Calculated properties

1. Bi₂Sb₂Se₃Te₃ in R3m, -1% uniaxial deformation along [11̄00]: PBE+D3(BJ) mean atomic volume 29.7 Å³ per atom
2. MoSSe in P-3m1: PBE+rVV10L calculated direct gap E_g,dir 1.550 eV
3. FeMnBa₂O₆ in P4/mmm, (001) biaxial strain, ε = +3%: DFT-PBEsol total magnetic moment per atom 0.68 Bohr magnetons per atom
4. AlCoFe₂ in P4/mmm: DFT-PBEsol density of states within about 0.2 eV of the Fermi energy 0.928 states/eV per atom, average band velocity magnitude at E_F 2.441 10⁵ m/s, spin polarization around the Fermi energy -58.49 %, maximum local spin moment 1.949 Bohr magnetons
5. quartz-type gallium(III) arsenate, (0001) biaxial strain, ε = +1%: DFT-PBE mean atomic volume 14.9 Å³ per atom [measured: unstrained GaAsO4 (P3121): volume = 13.61 Å³/atom (173 K, diffraction)]
6. luzonite-type In3GaAs4 in P-43m, -4.5% uniaxial strain along [110]: DFT (LDA) calculated density 5.800 g cm⁻³, average nearest-neighbor distance ⟨d_NN⟩ 2.495 angstrom, minimum distance from Ga to its nearest neighbors 2.433 angstrom, distance from gallium to the furthest atom in its first coordination sphere 2.460 angstrom, average Poisson strain 1.248 %
7. HgCd₂S₂Se in P3m1: PET-OMAD-S (machine-learned potential) incompressibility 56 GPa
8. ZrCrCN in P4/mmm: DFT-PBEsol (remark: not the ground state) total magnetic moment per atom 0.63 Bohr magnetons per atom
9. HgPbS₂ in R3̄m: DFT-PBEsol (remark: doubtful: the gap is so narrow that the bands may be crossed or inverted) calculated direct gap E_g,dir 0.820 eV
10. GaAlP2 in P3m1: PET-MAD-S 1.6 (machine-learned potential) mean atomic volume 20.4 Å³ per atom
11. Zn₃Mn in Pm3̄m, at the lattice parameters of MnNi₃: DFT-PBE density of states within about 0.2 eV of the Fermi energy 0.406 states/eV per atom, average band velocity magnitude at E_F 4.132 10⁵ m/s, spin polarization around the Fermi energy 9.20 %, maximum local spin moment 1.720 Bohr magnetons [measured: unstrained Zn3Mn (α): ordered moment = 2.5 μB (for Mn, neutron diffraction)]
12. Li2LuCl5 in I4/m, on the lattice of Li2BiCl5: HSE06@PBE calculated electronic band gap 6.53 eV
13. RuY₃ in Pnma, -3% (001) biaxial strain, out-of-plane dimension fixed: DFT-PBEsol energy relative to the unstrained structure 23.73 meV per atom, direction-averaged in-plane stress σ_ip (positive for tension) -5.128 GPa
14. MoTiLi₂O₆ in P4/mmm: CHGNet 0.3.0 (machine-learned potential) mean atomic volume 11.7 Å³ per atom
15. Sr₂H₂ClBr in P4mm, [110]–[001] shear strain: +4.5%: DFT (r2SCAN) calculated electronic band gap 4.37 eV
16. Pb2SnTiO6 in P4mm, -2% uniaxial strain along [100]: DFT-PBE calculated electronic band gap 2.22 eV